Simulation summary

rhombohedral perovskite CsGeI3 by hybrid DFT (HSE06) => volume 42.2 Å^3/atom; vs measured: volume = 42.79 Å³/atom (293 K, diffraction)
Bi2Pb5Hg in #25 by r2SCAN+rVV10 => volume 30.5 Å^3/atom